Al2Ga4P3As3 in #8, +3% uniaxial deformation along [010] by DFT (PBE) -> maximum first-shell bond length around gallium 2.493 Å, average lateral strain -0.665 %
Re3B in #63, -1.6% uniaxial deformation along [100] by DFT (PBE) -> lattice constant a 2.858 Å, unit-cell parameter b 9.444 Å, c-axis lattice parameter 7.387 Å, density 18.97 g/cm3, average nearest-neighbour interatomic distance 2.229 Å, smallest first-neighbour distance of rhenium 2.216 Å; vs experiment: Re3B (Cmcm): a = 2.89, b = 9.313, c = 7.258 Å (diffraction, on the paper's own axes); unstrained Re3B (Cmcm): density = 19.4 g/cm³
ordered Ga0.8Al0.2N in #160 by DFT (PBEsol) -> hole effective mass (harmonic mean over directions) 0.442 m0
LiInO in #123, (001) in-plane biaxial strain of +1% by r2SCAN meta-GGA (remark: without LO-TO splitting) -> highest optical phonon frequency at Γ 377 1/cm
FeAgO2 in #166, +3% uniaxial deformation along [1-100] by DFT (PBEsol) -> net magnetic moment μ 0.26 μB per atom
BiSbTe4 in #187 by PBE+D3(BJ) (remark: doubtful: it includes the strain energy of another functional's geometry) -> ΔE_f 0.06 eV atom⁻¹
Bi2Sb2Te3Se3, 2D slab, +0.8% in-plane biaxial strain by DFT (PBE) -> elastic strain energy 0.692 meV/atom, mean normal membrane stress (tension positive) 0.541 N/m
La2BeSb2Te in #187 by GW (G0W0 from PBE) -> calculated minimum vertical band gap 1.641 eV